Calculated properties

Crystal  Symmetry  System  Functional  Remark  Result  experiment
YAl3N4  P3m1  (11-20) surface, 6.5 Å film  HSE06  -  calculated electronic band gap 3.18 eV  -
Al2InN4Y  R3m, no. 160  -  PBEsol  -  cell parameter a 3.140 Å; unit-cell edge length c 30.57 Å; density 5.987 g/cm3; mean nearest-neighbour (NN) spacing 2.184 Å; separation of the closest pair of atoms 2.111 Å  -
monoclinic zirconium(IV) oxide  -  (001)-oriented surface, slab thickness = 5.2 Å  LDA  -  valence band maximum below the vacuum level 7.43 eV  -
Ge2LaNi2  I4/mmm, no. 139  (100)-oriented surface, slab thickness = 4.2 Å  PET-OMat-S (machine-learned potential)  -  surface energy 1.10 J m-2  -
Al2I3P3Pt4  P3m1, no. 156  -  r²SCAN  -  density of states within about 0.4 eV of the Fermi energy 0.339 states/eV per atom  -
GeSi  Cm, no. 8  (010)-oriented surface, slab thickness 5.9 Å, H-passivated  PBEsol  -  surface energy referenced to the bulk and molecular H2 0.265 J m-2  -
AuNiO2  P-4m2, no. 115  Cl_O (next to 4 Ni), with 25% chlorine  PBE+U  -  density of states within about 0.4 eV of the Fermi energy 0.368 states/eV per atom; spin polarization near EF -20.84 %; cell spin magnetic moment 2.785 Bohr magnetons; largest on-site spin moment 1.366 Bohr magnetons  -
CGeSiSn  P3m1, no. 156  (11-20)-oriented surface, slab thickness = 3.8 Å  PBE+D3(BJ)  doubtful: it includes the strain energy of another functional's geometry  surface energy 0.91 J m-2  -
zinc monoxide  -  (10-10)-oriented surface, slab thickness = 11.2 Å  PBEsol  -  valence band maximum below the vacuum level 5.85 eV  ionisation energy = 8 eV ((10-10) face)
BrClN2Ti2  Pmm2, no. 25  2D sheet, 3 layers thick  LDA  -  cleavage energy Ecl 0.17 J m-2  -
Al2In3P5  R3m, no. 160  -  PBEsol  -  cell parameter a 4.039 Å; unit-cell edge length c 49.56 Å; density 3.936 g/cm3; mean nearest-neighbour (NN) spacing 2.443 Å; separation of the closest pair of atoms 2.356 Å  -
wurtzite indium monoantimonide  -  (10-10)-oriented surface, slab thickness = 8.1 Å  PBE  -  surface energy 0.29 J m-2  -
monoclinic gallium sesquioxide  -  (100)-oriented surface, slab thickness = 6.1 Å  PBE+D3  -  calculated electronic band gap 2.03 eV  bulk Ga2O3 (β, C2/m): optical gap = 4.7 eV (single crystal, (100) face, UV transmission)
AlGa3O6  Cm, no. 8  V_O[0] (site 6 of 6), supercell of 30 atoms  HSE06@PBE  -  calculated largest eigenvalue gap in the neighborhood of the Fermi level 3.179 eV; calculated E_gap (HOMO-LUMO) 3.179 eV  Al0.5Ga1.5O3 (alloy, monoclinic beta, C2/m): band gap = 5.15 eV (film, XPS energy loss onset)
RuO2  Pa-3  (001) surface, 7.2 Å film  RPBE  -  density of states within about 0.2 eV of the Fermi energy 0.515 states/eV per atom  -
elpasolite caesium silver bismuth bromide  -  Cd_Ag, 1 in every 4 substituted  PBEsol  -  cell parameter a 11.23 Å; ⟨d⟩ from the doped site to its 6 NNs 2.766 Å; lattice volume change on a per-atom basis 1.188 %  -
MnO2  P42nm  -  PBE  -  calculated largest eigenvalue gap in the neighborhood of the Fermi level 0.487 eV; calculated E_gap (HOMO-LUMO) 0.487 eV  MnO2 (pyrolusite, P42/mnm): band gap = 0.25 eV
MgO6Sn2Zn  R3, no. 146  -  rigid-ion Morse (force field)  -  Voigt–Reuss–Hill shear modulus 64.38 GPa; Young's modulus E in the Hill approximation 168.9 GPa; maximum zone-centre phonon frequency ω_max of the modelled cell 753.3 1/cm; excess enthalpy over a mechanical mixture of R-3 ZnSnO3 and R-3 MgSnO3 0.130 meV atom⁻¹  -
CoSiTi  P-62m, no. 189  -  PBEsol  -  density of states within about 0.4 eV of the Fermi energy 0.705 states/eV per atom  -
CuRu3  Pm-3m, no. 221  (111)-oriented surface, slab thickness = 4.3 Å  PBEsol  -  density of states within about 0.2 eV of the Fermi energy 1.358 states/eV per atom; spin polarization near EF 25.67 %; largest on-site spin moment 0.292 Bohr magnetons  -
Al3S4  I41/amd  Ga substituting for Al (6-fold site), 1 in 12  PBEsol  -  substitution energy 0.61 eV  -
ScInN2  P4/mmm  O substituting for N (next to 2 In and 4 Sc), 1 in 16  r²SCAN  doubtful  cell spin magnetic moment 0.259 Bohr magnetons; largest on-site spin moment 0.019 Bohr magnetons  -
InNa3O2  Pmmm, no. 47  Pb_In, 1 in every 4 substituted  PET-MAD-S 1.6 (machine-learned potential)  -  substitution energy 0.08 eV  -
Hf2N4VZr  Cmmm, no. 65  -  HSE06  -  largest on-site spin moment 1.819 Bohr magnetons  -
Al2GaIn2P5  Cm, no. 8  P_In[0] (site 2 of 2), pure-element reservoirs, 30-atom supercell  PBEsol  -  formation energy 2.06 eV  -
Al2Ga2N3P  Fmm2, no. 42  (110)-oriented surface, slab thickness = 11.9 Å  PBEsol  doubtful: it includes the strain energy of another functional's geometry  surface energy 1.89 J m-2  -
Li3Mg2  P3m1, no. 156  Cu_Li (site 2 of 6), 1 in every 24 substituted  PBE+D3(BJ)  -  density of states within about 0.4 eV of the Fermi energy 0.414 states/eV per atom  -
Bi4S5Se  Pm, no. 6  2D sheet, 1-layer  revPBE+D3  doubtful: it includes the strain energy of another functional's geometry  formation enthalpy -0.37 eV/atom  -
AlN  F-43m  neutral N interstitial, 32-atom cell  PBEsol  -  calculated largest eigenvalue gap in the neighborhood of the Fermi level 1.437 eV; calculated E_gap (HOMO-LUMO) 0.166 eV  undoped AlN (zinc blende, F-43m): band gap = 5.34 eV (indirect)
CdGeSe3  R3m  sheet, 3 layers  optB86b-vdW  doubtful  work function Φ 6.42 eV  -
GeHf2O8Sn  P2, no. 3  -  PBEsol  -  mean atomic volume 11.2 Å³/atom  -
S4VW  P-6m2, no. 187  P_S (next to 3 W), with 25% phosphorus  PBE  -  density of states within about 0.4 eV of the Fermi energy 0.631 states/eV per atom; spin polarization near EF -10.51 %; cell spin magnetic moment 0.814 Bohr magnetons; largest on-site spin moment 0.670 Bohr magnetons  -